DFT results

At the PBEsol level, CsNaCdTe2 (space group I-4m2) shows a cell volume per atom of 35.0 Å³ per atom.
At the SevenNet-0 (machine-learned potential) level, MgB2GeO6 (space group R-3) shows a cell volume per atom of 9.1 Å³ per atom.
At the r²SCAN level, Cu2Ge3O8 (space group C2/m, #12) (remark: not the ground state) shows a cell volume per atom of 10.3 Å³ per atom.
According to PBEsol, ZnSc2GeN4 (space group I-4, #82) has a cell volume per atom of 12.7 Å³ per atom.
According to HSE06, RaMgBiH (space group P3m1) has a cell volume per atom of 28.3 Å³ per atom.
At the MACE-MPA-0 (machine-learned potential) level, Ti3Fe2Zn (space group P4/mmm, #123) shows a cell volume per atom of 13.8 Å³ per atom.
According to revTPSS, SrCaO2 (space group P4/mmm, #123) (3/3 SL) has a cell volume per atom of 15.8 Å³ per atom.
At the HSE06 level, YGaCu2Te4 (space group P2/m, #10) shows a cell volume per atom of 27.5 Å³ per atom.
According to PBEsol, lanthanum orthoantimonate (LaSbO4) (space group C2/c, #15) has a cell volume per atom of 13.8 Å³ per atom.
According to SevenNet-0+D3(BJ) (machine-learned potential), Bi3AsSe6 (space group R3m, #160) has a cell volume per atom of 26.8 Å³ per atom.
At the SevenNet-l3i5 (machine-learned potential) level, Mg4ZnCdO6 (space group C2/m, #12) shows a cell volume per atom of 10.5 Å³ per atom.
At the PBEsol level, NaCl-type indium monotelluride (-2% strain applied along the [111] axis) shows a cell volume per atom of 29.0 Å³ per atom. Experimentally, unstrained InTe (Fm-3m) has a volume of 29.22 Å³/atom (diffraction).
At the r²SCAN-L level, TiPtGe (space group P-62m, #189) shows a cell volume per atom of 15.9 Å³ per atom.
According to HSEsol, SiSn (space group Cm) (at 3 GPa) has a cell volume per atom of 25.1 Å³ per atom.
At the r²SCAN level, germanium (Ge) (space group Cmcm, #63) shows a cell volume per atom of 24.6 Å³ per atom. In the lab, Ge (Fd-3m) shows a volume of 22.64 Å³/atom (298 K, diffraction).
At the optPBE-vdW level, Zr3As (space group Pm-3n) shows a cell volume per atom of 20.7 Å³ per atom.
At the LDA level, cubic germanium telluride (space group Fm-3m, #225) shows a cell volume per atom of 25.4 Å³ per atom. In the lab, it shows a volume of 26.81 Å³/atom (diffraction).
According to r²SCAN, Ru2Cu2Zn3Cd (space group Fmmm, #69) (-1% equibiaxial strain in (001)) has a cell volume per atom of 13.6 Å³ per atom.
At the PBEsol+D3(BJ) level, delafossite copper indium oxide (space group R-3m, #166) shows a cell volume per atom of 13.4 Å³ per atom. Experiment gives it a volume of 13.60 Å³/atom (diffraction).
At the HSE06 level, LaMg6In2 (space group P4/mmm, #123) shows a cell volume per atom of 25.1 Å³ per atom.
At the HISS level, LaPd4Zn (space group Cmmm, #65) shows a cell volume per atom of 18.2 Å³ per atom.
At the LDA level, Cd4Zn2SeS3Te2 (space group C2, #5) shows a cell volume per atom of 25.6 Å³ per atom.
According to LDA, Se (space group R-3) has a cell volume per atom of 23.5 Å³ per atom. When Se (R-3) is measured, the volume is 27.51 Å³/atom (diffraction).
At the PBEsol level, Ti3Nb3Ir2 (space group Pmm2, #25) shows a cell volume per atom of 15.9 Å³ per atom.
At the LDA level, HgSbO2F (space group P21/m) shows a cell volume per atom of 14.5 Å³ per atom.
At the WC level, RbCdPO4 (space group I-4, #82) shows a cell volume per atom of 18.9 Å³ per atom.
At the PBEsol level, Cd3S2Se (space group Imm2) shows a cell volume per atom of 25.8 Å³ per atom.
According to SevenNet-l3i5 (machine-learned potential), PdB2O4 (space group C2/c) has a cell volume per atom of 9.1 Å³ per atom. In experiments on PdB2O4 (I-42d), the volume is 9.24 Å³/atom (diffraction).
At the MACE-MPA-0 (machine-learned potential) level, NaLi2Se9 (space group Imm2, #44) shows a cell volume per atom of 25.9 Å³ per atom.
According to r²SCAN+rVV10, Mo2SSe2Te (space group P3m1, #156) has a cell volume per atom of 21.1 Å³ per atom.
According to PBEsol, Zr2BiSb (space group R3m, #160) (-2.25% strain applied along the [0001] axis) has a cell volume per atom of 24.9 Å³ per atom.
At the PET-OMAD-S (machine-learned potential) level, Ba2AuAs (space group R-3m) shows a cell volume per atom of 36.0 Å³ per atom.